Task: estimate the r2SCAN result for Cd3Mg2S4Se (space group Imm2).
Answer: harmonic average of the effective mass of holes over crystal directions 0.502 mₑ

Q: What does PBEsol give for Pb3GeS4 (space group Pmn21)?
A: The mean atomic volume is 24.8 Å3/atom.

Task: estimate the GW (G0W0 from PBE) result for Ag6AsPO8 (space group R3).
Answer: calculated band gap 1.44 eV

Task: estimate the r2SCAN result for tetragonal Mo2B (space group I4/mcm) (-0.5% uniaxial strain parallel to [001]).
Answer: a 5.552 angstrom, unit cell dimension c 4.733 angstrom, density 9.227 g/cc, average nearest-neighbor distance 2.374 angstrom, minimum first-shell distance around B 2.367 angstrom and longest B–X distance (X = first-shell neighbor) 2.377 angstrom
Experiment gives unstrained Mo2B (CuAl2 type (C16), I4/mcm) a = 5.54, c = 4.74 Å. Experiment gives unstrained Mo2B (tetragonal, I4/mcm) a density of 9.26 g/cm³.

Q: What does r2SCAN give for tetragonal Os4FeGa5 (space group P4/mmm) ((110) biaxial strain, ε = -1.6%)?
A: The total magnetic moment per atom is 0.22 Bohr magnetons per atom.

Task: estimate the HSE06 result for SnIn4Te7 (space group P-3m1).
Answer: density of states within about 0.4 eV of the Fermi energy 0.197 states/eV per atom

Task: estimate the CHGNet 0.3.0 (machine-learned potential) result for cubic Pb2CrWO6 (space group Fm-3m).
Answer: elastic modulus C11 122.4 GPa, elastic modulus C12 141.5 GPa and elastic modulus C44 42.25 GPa

Q: What does LDA (VWN) give for Ag2ScAlO4 (space group P2/m)?
A: The calculated band gap is 1.68 eV.

Q: What does PET-OMat-S (machine-learned potential) give for tetragonal Mg3LiCu2 (space group P4/mmm)?
A: The elastic modulus C44 is 45.93 GPa, the Poisson's ratio from the Hill-averaged bulk and shear moduli is 0.239, the polycrystalline longitudinal sound velocity is 4.817 km/s, the polycrystalline shear wave velocity is 2.819 km/s and the θD^el is 363.2 K.

Task: estimate the PBEsol result for Ba2BiTaO6 (space group R-3) (at 9 GPa).
Answer: a 5.980 angstrom, unit cell dimension c 14.19 angstrom, density 8.621 g/cc, average nearest-neighbor distance 2.130 angstrom, minimum first-shell distance around Ba 2.601 angstrom and longest Ba–X distance (X = first-shell neighbor) 2.601 angstrom

Task: estimate the PBEsol result for BaCaScTiO6 (space group F-43m).
Answer: minimum optical phonon frequency ω_min at the Γ point (imaginary modes negative) -133.0 1/cm

Task: estimate the HSE06 result for tetragonal Nb7Mn (space group I4/mmm).
Answer: bulk modulus B0 183 GPa

Task: estimate the mTASK result for beta-KrF2 (space group P42/mnm) (at 2 GPa).
Answer: harmonic average of the effective mass of holes over crystal directions 2.018 mₑ

Q: What does SCAN+rVV10 give for post-perovskite MgGeO3 (space group Cmcm)?
A: The calculated minimum direct energy gap is 3.590 eV.
When MgGeO3 (Pbca) is measured, the optical gap is 5.68 eV (polycrystal, 295 K, diffuse reflectance).

Q: What does PBEsol give for monoclinic Ba2Ca2Hg4BiSb3 (space group Cm)?
A: The mean distance between the Hg site and its first-shell neighbors is 3.089 angstrom.

Q: What does r2SCAN give for cubic Ni3Si (space group Pm-3m)?
A: The bulk modulus B0 is 241 GPa.